{"compound": "Sr2CaSn8", "space_group": "C2/m", "method": "r2SCAN meta-GGA", "states at Fermi level with spin-orbit coupling [per eV per atom]": 0.32}
{"compound": "NH4BC4N4", "space_group": "I4_1/a", "method": "r²SCAN+rVV10", "volume [Å³/atom]": 12.4, "lab value": "volume = 13.39 Å³/atom (293 K, diffraction)"}
{"compound": "C3H7NO2S", "space_group": "P21/c", "method": "r²SCAN+rVV10", "hole mass (along c) [m_e]": 4.7, "hole mass (along b) [m_e]": 16}
{"compound": "Sc6CoRu5", "space_group": "Immm", "method": "r2SCAN meta-GGA", "formation energy [eV/atom]": -0.52}